r²SCAN run on trigonal MgYAg (P31m), Sr_Y defect, 1 in 9 finished: unit-cell edge length a = 7.644 Å, lattice parameter c = 4.246 Å, mean dopant–neighbour distance over the 11 closest atoms = 3.367 Å, relative change in volume per atom = 1.788 %
PBEsol run on monoclinic WMoSeTe3 (C2/m), two-dimensional crystal, 2 layers finished: valence band maximum below the vacuum level = 4.60 eV
MACE-MPA-0 (machine-learned potential) run on triclinic BaSrCd2As4O14 (P1) finished: formation energy = -1.83 eV/atom
revPBE run on orthorhombic RuCo2IrSi8 (Cmmm) (remark: doubtful: it includes the strain energy of another functional's geometry) finished: enthalpy of mixing ΔH_mix from the Cmmm end members RuCo3Si8 and RuIr3Si8 = -4.008 meV/atom
r2SCAN+rVV10 run on hexagonal BN (P-6m2) finished: unit-cell edge length a = 2.502 Å, lattice parameter c = 6.449 Å, density = 2.357 g/cm3, ⟨d_NN⟩ = 1.445 Å, average nearest-neighbor distance around B (CN = 3) = 1.445 Å [experimental value: a = 2.504, c = 6.674 Å (α-BN, graphite type); BN (cubic, F-43m): density = 3.48 g/cm³ (theoretical full density)]
PBE run on tetragonal Fe2CoNi (P4/mmm), (110) slab, 8.2 Å film finished: workfunction = 4.73 eV
PBE run on orthorhombic CoMnP (Pnma) finished: net spin moment = 0.99 Bohr magnetons per atom [experimental value: net moment = 1.01 μB/atom (from the magnetisation)]
r²SCAN run on KLaHf2O6 (I-42m), (100) surface, 8.5 Å film finished: E_vac − E_CBM = 1.98 eV
r2SCAN+D3(BJ)-ATM run on LaYCu2Sb4 (P4mm), Zr substituting for La, 1 in 4 finished: DOS near E_F (about ±0.4 eV) = 0.245 states/eV per atom
PBEsol run on RuRh5 (C2/m), (100) surface, 5.7 Å film finished: surface energy = 2.70 J/m²
PBEsol run on trigonal ordered Sn0.25Si0.75 (P3m1), (11-20) slab, 6.0 Å film, hydrogen-capped finished: E_vac − E_CBM = 3.11 eV
r²SCAN run on orthorhombic Tl2Ga2SeS3 (Pma2) finished: electron band mass = 0.35 m_0
LAK run on c-BAs, (110) slab, 11.8 Å film finished: valence band maximum below the vacuum level = 5.40 eV
LDA run on tetragonal Ni2MnGa (I4/mmm), (100) slab, 7.5 Å film finished: workfunction = 4.80 eV
LDA run on B31 NiSi finished: formation energy = -0.61 eV/atom [experimental value: formation enthalpy = -89.6 kJ/mol (298 K)]
LDA run on baddeleyite (ZrO2), (001) slab, 5.3 Å film (remark: doubtful: it includes the strain energy of another functional's geometry) finished: surface energy = 1.58 J/m² [experimental value: ZrO2 (monoclinic, P21/c): mean surface energy = 1.9 J/m² (surface enthalpy, derived from calorimetric data)]
MACE-MPA-0+D3(BJ) (machine-learned potential) run on Sc2Y2AlN5 (R3m), neutral Y vacancy (site 1 of 2), 30-atom cell, from the pure elements finished: ΔE_f = 7.36 eV
PBEsol run on rhombohedral ScTaC2 (R-3m), (11-20) slab, 6.3 Å film finished: workfunction = 3.54 eV
LAK run on tetragonal Al3Sn (I4/mmm), neutral V_Sn defect, 32-atom cell finished: DOS near E_F (about ±0.4 eV) = 0.400 states/eV per atom
PBE run on orthorhombic HfWO4 (Cmmm), (010) slab, 14.0 Å film finished: ⟨d_NN⟩ = 2.012 Å, height difference between the highest and lowest nuclei in the film = 13.18 Å, shortest nearest-neighbor distance = 1.911 Å
r²SCAN run on BiSbSe2Te, sheet finished: valence band maximum below the vacuum level = 5.72 eV
PBEsol run on monoclinic Ta3W3C5 (Cm) finished: average nearest-neighbor distance around Ta (CN = 5) = 2.186 Å
PBE run on orthorhombic LiAgCl2 (Pmn2_1), neutral Cl_i defect, under +0.5% of biaxial strain in the (001) plane, 32-atom cell finished: M_tot per cell = 1 Bohr magnetons, largest atomic spin magnetic moment = 0.211 Bohr magnetons
PBEsol run on rhombohedral RbSbF6 (R-3), (11-20) slab, 11.6 Å film finished: E_vac − E_CBM = 4.51 eV